DFT results

With rVV10, we obtain for Hf₃S₃Se₂Te (Cm) an energy of formation of -1.39 eV/atom. With PBEsol, we obtain for BaIrGeO6 (P312) (remark: not the ground state) a density of states within about 0.2 eV of the Fermi level of 0.638 states/eV per atom, a spin polarisation near the Fermi level of 34.53 % and a largest spin moment on one atom of 0.715 μB. Calculations on InB₃N₃As (R3m) with PBEsol yield a density of states within about 0.2 eV of the Fermi level of 0.113 states/eV per atom. With HSE06, we obtain for TiPt2Cu (I4/mmm) a density of states within about 0.2 eV of the Fermi level of 0.353 states/eV per atom, a mean Fermi velocity of 6.066 10⁵ m/s, a shear modulus (Hill average) of 98.07 GPa, a Young's modulus (Hill average) of 257.0 GPa, an elastic constant C11 of 303.9 GPa and an elastic constant C12 of 188.1 GPa. With HSE06, we obtain for HfSn2PtS8 (C2/m) (+3% biaxial strain in the (100) plane, other dimensions held) (remark: without LO-TO splitting) a top optical phonon of 334 cm-1. With PBEsol, we obtain for VRuIrGa (F-43m) (at 3 GPa) a net moment of 0.24 μB/atom. Calculations on Y2ZnPt3 (R-3m) with PBEsol (remark: without LO-TO splitting) yield a top optical phonon of 256 cm-1. Calculations on Ga₃Al₂N₄P (Cm) with HISS yield a volume of 12.2 Å³/atom. With HSE06, we obtain for TiGe (Pnma) (on the lattice of ZrGe) a calculated band gap of 0.00 eV. With HSE06+D3(BJ), we obtain for WSTe (R3m) a calculated smallest direct gap of 1.986 eV. Calculations on CoNiAgCu (Pmm2) with optB88-vdW (remark: doubtful: it includes the strain energy of another functional's geometry) yield an energy of formation of 0.27 eV/atom. With SevenNet-0 (machine-learned potential), we obtain for CdSnPAs (Cc) a bulk modulus of 50 GPa. With MACE-MPA-0 (machine-learned potential), we obtain for TaRh2Cu (Pmmm) a volume of 14.6 Å³/atom. Calculations on InGa₂BP₄ (R3m) with GW (G0W0 from r2SCAN) yield a calculated band gap of 0.92 eV. Calculations on ZrNiZnAl (P-3m1) with PBEsol (remark: without LO-TO splitting) yield a top optical phonon of 324 cm-1. Calculations on Ca₂Mn₂Rh₂AsP₃ (C2) with PET-OMat-S (machine-learned potential) yield a transverse speed of sound in a polycrystal of 3.180 km/s and an elastic Debye temperature of 413.2 K. Calculations on Ge₂SSeTe₂ (P3m1) with HSE06+D3(BJ) yield an energy of formation of -0.06 eV/atom. With WC, we obtain for Na2Pt2P2S7O (Cm) (remark: doubtful: the cell and its end members may not have kept one structure) an energy of mixing from NaPtPS4 and NaPtPO4 in the I4/mcm structure of 12.78 meV/atom. Calculations on WAlO₄ (Cmmm) (-2% biaxial strain parallel to (001)) with PET-OMAD-S (machine-learned potential) yield an energy relative to the unstrained cell of 13.20 meV/atom and a mean in-plane stress, positive in tension of -11.03 GPa. With revPBE0, we obtain for CaAgSeCl (R3̄m) (+3% biaxial strain parallel to (0001)) a calculated band gap of 3.35 eV. With PBEsol, we obtain for Ta₂SiGe (Cmmm) a lowest optical phonon at the zone centre (negative if imaginary) of -91.88 cm⁻¹. With HSE06, we obtain for Ag₂Cu₂TiTe₄ (I4̄2m) (+1.5% biaxial strain parallel to (001)) a calculated band gap of 1.63 eV. With HSE06, we obtain for K₂ZnGeCl₆ (R3) (remark: doubtful: two programs disagree under PBEsol) a volume of 34.1 Å³/atom. With HSE06+D3(BJ), we obtain for MgSnO₃ (magnesium metastannate) (P2₁/m) (+1.5% biaxial strain parallel to (001)) a calculated smallest direct gap of 3.514 eV, an energy relative to the unstrained cell of 2.727 meV/atom and a mean in-plane stress, positive in tension of 2.162 GPa. With HSE06, we obtain for Cu2Se (Pn-3m) a volume of 24.0 Å³/atom. In experiments on Cu2Se (F-43m), the volume is 16.60 Å³/atom (diffraction). With r2SCAN, we obtain for SrLa2S2F4 (I4/mmm) a mean electron mass of 0.58 m_e. Calculations on NaMg₂AlTe₄ (I4̄2m) with PBEsol yield a static permittivity of 8.1. With HSE06, we obtain for Pt₂IrAg (Pmmm) a calculated band gap of 0.00 eV. With SevenNet-0 (machine-learned potential), we obtain for Ba₃MgO (Pm3̄m) (-2% biaxial strain parallel to (001)) a volume of 35.4 Å³/atom. Calculations on Sc₂ZrN₃ (I4/mmm) with rVV10 (remark: doubtful: it includes the strain energy of another functional's geometry) yield an energy of formation of -2.00 eV/atom. Calculations on Sr₃Sc₂Cu₂O₅Se₂ (I4/mmm) with r2SCAN+D3(BJ) yield a volume of 15.8 Å³/atom. With rVV10, we obtain for HfSnS₂Te₂ (P3̄m1) a bulk modulus of 34 GPa.